1. protoenstatite (magnesium metasilicate): r²SCAN volume 10.8 Å³ per atom [observed: volume = 10.75 Å³/atom (diffraction)]
2. KLiS (P6₃/mmc): r²SCAN net moment 0.00 μB per atom
3. Zn2SiO4 (R-3): the study of doping limits (r2SCAN, against HSE06's band edges) n-type doping limit below the conduction-band bottom -0.47 eV
4. ThCr₂Ge₂C (P4/mmm): r2SCAN+rVV10 volume 15.2 Å³ per atom
5. YAg₂Al₃ (P6/mmm): r²SCAN volume 18.6 Å³ per atom
6. LuVO3 (Pnma), (100) surface, on: cation: r2SCAN+U (remark: with the H2O split) adsorption energy of H2O on a metal or metalloid ion -2.31 eV
7. Nb₂N₃ (Pnma): revTPSS energy of formation -1.01 eV per atom
8. Ti2TaPt5 (Ibam), (101) surface, slab: large: learned potential, on a structure that it relaxed and DFT didn't adsorption energy of OH by a learned potential, on a structure that it relaxed and DFT didn't -1.833 eV
9. Lu17PtAl6O36 (P1): r²SCAN (remark: the magnetic order is undecided) net moment 0.02 μB per atom
10. ordered Mg₀.₆Hg₀.₄Te (I-4m2): derived from a search for surface states (r2SCAN+rVV10) share of the crystal's semilocal gap that the face keeps 100 %
11. ordered LaTe₀.₂₅S₀.₇₅ (P6₃/mmc), neutral S-site vacancy (V(S)): r2SCAN+rVV10 change of the net moment by a vacancy 0.00 μB
12. Pd₂Se₃ (Pmmn): vdW-DF3-opt2 barrier to sliding 3.46 meV/Å², barrier to sliding, at the harder gap if there are two 3.46 meV/Å²